First-principles data

Compound  Symmetry  Case  Method  Remark  Result  experiment
Bi2Sb4SeTe8  P3m1, trigonal  -  HSE06+D3  -  computed band gap Eg 0.48 eV  -
MnFe4Co2Pt  I4/mmm, tetragonal  -  PBEsol  -  heat of formation 0.05 eV/atom  -
Eu2AuZn2Sb3  P6_3/mmc, hexagonal  under an applied pressure of 0.5 GPa  PBEsol  -  DOS near EF (about ±0.4 eV) 1.825 states/eV per atom; spin polarization near the Fermi level 92.06 %; largest local spin magnetic moment μ_spin 6.567 μ_B  -
LaLuAl2O6  P-3m1  at 10 GPa  HSE06  -  unit-cell edge length a 3.474 Å; c 11.26 Å; theoretical density 6.546 g/cm^3; average nearest-neighbor distance 1.910 Å; minimum first-shell distance around La 2.317 Å; maximum distance from La to its first-shell neighbors 2.317 Å  -
Ba2ZnTeO6  R-3m, rhombohedral  -  r2SCAN  doubtful  directionally averaged hole effective mass (harmonic mean) 1.851 mₑ  -
YMnNi4  F-43m, cubic  -  PBEsol  -  magnetic moment 0.90 μB per atom  -
VPd2  Immm, orthorhombic  -2% isotropic strain within the (010) plane  r2SCAN  -  cell volume per atom 13.9 Å³ per atom  unstrained VPd2 (Immm): volume = 14.18 Å³/atom (diffraction)
Al2BN2As  P3m1, trigonal  -  LDA  doubtful: it includes the strain energy of another functional's geometry  heat of formation -0.96 eV/atom  -
V2In2C  P6_3/mmc, hexagonal  -  PET-OMat-S (machine-learned potential)  -  heat of formation -0.28 eV/atom  -
V6Al2C  Immm, orthorhombic  -  PBEsol  -  heat of formation -0.27 eV/atom  -
Zr5Si4  R-3m, rhombohedral  +0.75% isotropic strain within the (0001) plane  r2SCAN  doubtful  ΔE vs. the undeformed cell 0.696 meV atom⁻¹  -
YbNi2Ge2  I4/mmm, tetragonal  under uniaxial strain of +1.5% in the [001] direction  r²SCAN+rVV10  -  DOS near EF (about ±0.2 eV) 0.606 states/eV per atom; ΔE vs. the undeformed cell 1.368 meV atom⁻¹; σ (uniaxial, tension positive) 1.718 GPa  -
FeCo4Pt  P6/mmm, hexagonal  -  PET-OMat-S (machine-learned potential)  without LO-TO splitting  highest Γ-point phonon frequency 283 cm^-1  -
Ca3NiN3  Cmcm, orthorhombic  -  PBEsol  -  theoretical density 3.576 g/cm^3; average nearest-neighbor distance 2.029 Å; unit-cell edge length a 8.424 Å; lattice parameter b 9.842 Å; c 4.950 Å; average of the 3 shortest interatomic distances from the Ni site 1.809 Å  -
Ni3Ag3Ga2  Pmmm, orthorhombic  -  MACE-MPA-0 (machine-learned potential)  -  VRH shear modulus G 40.89 GPa; Young's modulus E in the Hill approximation 110.2 GPa; VRH Poisson's ratio 0.347; vL (polycrystal) 4.340 km s⁻¹; polycrystalline transverse sound velocity 2.100 km s⁻¹; θD^el 289.4 K  -
W2MoReSe8  Imm2, orthorhombic  +2% isotropic strain within the (010) plane  GFN1-xTB (tight binding)  doubtful: it relaxed to a cell whose proportions differ from the given one's by over 8%  DOS near EF (about ±0.4 eV) 0.246 states/eV per atom; ΔE vs. the undeformed cell 6.436 meV atom⁻¹; mean biaxial stress (tension positive) 2.846 GPa  -
Cs2GeCl5Br  I4mm, tetragonal  -  PET-MAD-S 1.6 (machine-learned potential)  -  c44 8.47 GPa; VRH Poisson's ratio 0.285; vL (polycrystal) 2.361 km s⁻¹; polycrystalline transverse sound velocity 1.294 km s⁻¹; θD^el 136.2 K  -
KAuF4  P4/mmm, tetragonal  -  HSE03  -  DOS near EF (about ±0.2 eV) 0.104 states/eV per atom  -
H2GaCl5  P1  -  r²SCAN+D3(BJ)  -  heat of formation -0.96 eV/atom  -
KBiN2  Fd-3m  -  r2SCAN  -  cell volume per atom 26.7 Å³ per atom  -
Mg2SnZnO4  P2/m, monoclinic  under an applied pressure of 4 GPa  r2SCAN  -  CBM effective mass 0.45 mₑ  -
C7H7BrN2O  P-1  -  rVV10  -  bulk modulus B0 15 GPa  -
Sr2ZrSnO6  P4/mmm, tetragonal  -  r2SCAN  -  heat of formation -3.05 eV/atom  -
LaPd4Al3  C2/m, monoclinic  -  TM  doubtful: it includes the strain energy of another functional's geometry  heat of formation -0.79 eV/atom  -